PET-OMat-S (machine-learned potential) run on Sc2NiP [Amm2] finished: Hill-averaged shear modulus G_H = 61.11 GPa, Young's modulus (Voigt–Reuss–Hill average) = 154.1 GPa, Voigt-Reuss-Hill Poisson ratio ν_VRH = 0.261, v_L (polycrystal) = 6.529 km/s, isotropic aggregate V_S = 3.712 km/s, Θ_D (elastic) = 479.6 K
rigid-ion Morse (force field) run on orthorhombic MgAl2O4 (magnesium aluminate) [Imma] finished: volume per atom = 9.1 Å3/atom; vs observed: MgAl2O4 (Fd-3m): volume 9.42 Å³/atom (diffraction)
HSE06 run on tetragonal SrYAg2 [P4/mmm] (remark: doubtful: the average over energy may be far from the value at the Fermi level itself, and can even change the other way) finished: density of states N(E) averaged over approximately E_F ± 0.2 eV = 0.665 states/eV per atom
AFQMC run on tetragonal LiGaSe2 (lithium gallium selenide) [P-4m2] finished: cohesive energy E_c = 3.506 eV per atom
HSE06 run on BaPdO3 [P63/mmc] finished: calculated E_g = 3.16 eV
r2SCAN run on Ca2CN2F2 [P-3m1] finished: ΔE_f = -2.43 eV per atom
PET-MAD-S 1.6 (machine-learned potential) run on tetragonal AgCd2AlS4 [I-42m] finished: bulk modulus = 62 GPa
r2SCAN+D3(BJ)-ATM run on BeCdSe2 [Pmn21] finished: mean electronic dielectric constant ε_∞ = 6.156, orientationally averaged refractive index in the long-wavelength limit = 2.481